DFT results

The neutral phosphorus vacancy (V_{P}) (site 4 of 4) in Ga6P4AsSb in P3m1 (supercell size: 36 atoms, reference: pure elements) was studied in DFT-PBEsol (remark: doubtful), where its defect formation energy equals 3.28 eV. Within DFT-HSE06, CsFeGaF6 in P312 is found to have a lattice parameter a of 5.429 Å, a c of 6.471 Å, a calculated density of 3.745 g/cm^3, a mean nearest-neighbor separation of 2.048 Å and a minimum nearest-neighbour distance of 1.904 Å. AgAsSe in Pnma was studied in MN15-L, where its reflectance at 589 nm equals 31.16 %, its k at 589 nm equals 0.815, its refractive index n (λ = 193 nm) equals 2.032 and its k at 193 nm equals 1.558. Within vdW-DF2, a (101) slab of tetragonal YNbO4 in I41/a (14.0 Å slab) (remark: doubtful: the cells may differ in a second way, such as a distortion that only some of them made, so their differences needn't come from the stated change) is found to have a calculated min. direct gap of 3.627 eV. When bulk YNbO4 (monoclinic fergusonite, C2/c) is measured, the band gap is 4.55 eV (powder, UV-vis diffuse reflectance). Within SOGGA, the (11-20) surface of ZrNbAlC in P-6m2 (4.8 Å film) is found to have an E_vac − E_F of 3.51 eV. Nb3Ru in Immm was studied in r2SCAN+SOC, where its density of states N(E) averaged over approximately E_F ± 0.2 eV equals 0.583 states/eV per atom and its ⟨v_F⟩ equals 5.516 10⁵ m/s. Within DFT-r2SCAN, YRhGe in Pnma is found to have a density of states N(E) averaged over approximately E_F ± 0.4 eV of 0.478 states/eV per atom. Within MS-PBEl, TaIrNi4 in F-43m is found to have an average volume per atom of 11.8 Å³/atom. Within DFT-HSE06, copper replacing palladium (Cu_{Pd}) in TiPd in P4/mmm (1 in every 16 substituted) (remark: doubtful: it includes the strain energy of another functional's geometry) is found to have an energy of substitution of 1.23 eV. A neutral interstitial hydrogen atom (H_{i}) in ZrTi2VN4 in F222 (supercell size: 32 atoms, reference: pure elements) was studied in r2SCAN-L (remark: doubtful: it includes the strain energy of another functional's geometry), where its defect formation energy equals 2.27 eV. A (010) slab of Y3CoTe in P21/m (5.8 Å slab) was studied in DFT-HSE06 (remark: doubtful: it includes the strain energy of another functional's geometry), where its E_surf equals 0.95 J/m^2. Within DFT-r2SCAN, a (100) slab of TiPtSi2 in Pmn21 (10.0 Å slab) (remark: doubtful: the reference from which the result counts may be unsound) is found to have an E_surf of 1.10 J/m^2.